According to hybrid DFT (HSE06), orthorhombic Rb2Pd3Se4 in Fddd has a theoretical smallest valence-to-conduction band gap at the same k-point of 2.018 eV.
According to DFT (r2SCAN), monoclinic SnGeSi2O8 in C2 (+1.6% strain along [100], no Poisson relaxation) has a theoretical smallest valence-to-conduction band gap at the same k-point of 4.114 eV.
At the HSE06@PBE level, rhombohedral MgCdS2 in R-3m (P = 12 GPa) shows a theoretical smallest valence-to-conduction band gap at the same k-point of 2.745 eV.
At the revPBE level, Pb3S2Se in I4/mmm (+1% biaxial strain in the (001) plane, other dimensions held) shows a theoretical smallest valence-to-conduction band gap at the same k-point of 0.421 eV.
According to hybrid DFT (HSE06), rhombohedral MoW3S8 in R3m (biaxial ε∥ = -1.5%, (0001) plane) has a theoretical smallest valence-to-conduction band gap at the same k-point of 2.079 eV. Experiment gives Mo0.25W0.75S2 (alloy, P63/mmc) an optical gap of 1.9 eV (1 layer, reflectance contrast at room temperature).
According to hybrid DFT (HSE06), monoclinic BaSrTi2O6 in Cm (sheared by +5.4% between the [100] and [010] axes) has a theoretical smallest valence-to-conduction band gap at the same k-point of 4.133 eV. When BaSrTi2O6 (alloy, Pm-3m) is measured, the smallest direct gap is 3.96 eV (film, optical transmittance).
According to DFT (r2SCAN), α-quartz SiO2 in P3121 (+2% biaxial strain in the (11-20) plane) has a theoretical smallest valence-to-conduction band gap at the same k-point of 6.447 eV. Experiment gives unstrained SiO2 (P42/mnm) an optical gap of 8.75 eV (single crystal, 290 K, optical absorption threshold).
According to PW91, tetragonal NaLaZr2O6 in P4/mmm (P = 9 GPa) has a theoretical smallest valence-to-conduction band gap at the same k-point of 3.430 eV.
According to GW (G0W0@PBE), hexagonal Li3Bi in P63/mmc (-2.4% uniaxial strain parallel to [0001]) has a theoretical smallest valence-to-conduction band gap at the same k-point of 1.543 eV.
According to HSE06@PBE, trigonal PbCdSSe in P3m1 (in the PbZnSSe lattice) has a theoretical smallest valence-to-conduction band gap at the same k-point of 0.809 eV.
At the DFT-PBE level, trigonal Sc2GaN3 in P-3m1 (biaxial ε∥ = +2.4%, (0001) plane) shows a theoretical smallest valence-to-conduction band gap at the same k-point of 2.057 eV.
According to HSE06@PBE, HfZrO4 in P-4m2 (+1% biaxial strain in the (001) plane) has a theoretical smallest valence-to-conduction band gap at the same k-point of 6.215 eV.